crystal, space group, system, lab value, theory, remark, result
ordered BeBr1.5I0.5, #8, -, -, PET-MAD-S 1.6+D3(BJ) (machine-learned potential), -, shear modulus (VRH average) 6.47 GPa; VRH Young's modulus 16.09 GPa; Poisson's ratio ν_H in the Hill approximation 0.243
In5RhLa, #123, -, -, HISS+SOC, -, DOS within ~0.2 eV of E_F 0.287 states/eV per atom
SnMgPb2Te4, #160, +2% biaxial strain in the (11-20) plane, -, r2SCAN, -, calculated energy band gap 0.62 eV
AuK3RbICl2, #6, -, -, LDA, doubtful: it includes the strain energy of another functional's geometry, ΔE_f -1.46 eV per atom
CuIn, #194, -, -, SCAN, -, ΔE_f 0.00 eV per atom
Ge2SSe2Te, #156, -, -, PBEsol+SOC, -, DOS within ~0.2 eV of E_F 0.418 states/eV per atom
ordered NbAs0.25P0.75, #5, -0.75% biaxial strain in the (001) plane, -, r2SCAN, -, DOS within ~0.2 eV of E_F 0.101 states/eV per atom; energy difference ΔE with respect to the unstrained lattice 2.470 meV per atom; mean in-plane stress σ_∥ (positive = tensile) -3.318 GPa
AlHg3La, #107, -, -, MACE-MPA-0 (machine-learned potential), -, lowest optical phonon frequency at Γ (imaginary shown as negative) 26.64 cm⁻¹
SrRu2O6, P-31m, +1.5% shear strain between [1-100] and [0001], "unstrained SrRu2O6 (P-31m): band gap = 0.4 eV (single crystal, 10 K, Ru L3 RIXS)", mBJ, -, calculated energy band gap 0.00 eV
Zn3Mg2S2Te3, #160, -, -, PBEsol, -, harmonic mean of the directional hole effective masses 0.269 m_e; shear modulus (VRH average) 19.50 GPa; VRH Young's modulus 51.81 GPa; C11 81.69 GPa; C12 35.89 GPa
LaSi2, P63mc, -, "LaSi2 (C_c): band gap = 0 eV (a metal, no gap)", r2SCAN, -, calculated energy band gap 0.00 eV
Al5NiSc3, #189, -, -, r2SCAN-L, -, DOS within ~0.2 eV of E_F 0.340 states/eV per atom